* alpha-SnSe in Pnma, #62, two-dimensional structure, layer number N = 1: rev-vdW-DF2 ionization potential (IP) 4.48 eV [measured: SnSe (orthorhombic (GeS-type, Pnma)): ionisation energy = 4.92 eV ((100) face, XPS secondary cut-off)]
* PbPTe3, phosphorus-site arsenic in a sheet, substituted fraction x = 1/6: PBEsol ionization potential (IP) 5.08 eV
* trigonal Al2PAs(11-20) in P3m1, #156, 3.9 Å thick film: r2SCAN ionization potential (IP) 6.08 eV
* Sb2STe2 in C2/m, (010) surface, 6.2 Å film: PBE (remark: doubtful: the cells may differ in a second way, such as a distortion that only some of them made, so their differences needn't come from the stated change) ionization potential (IP) 4.76 eV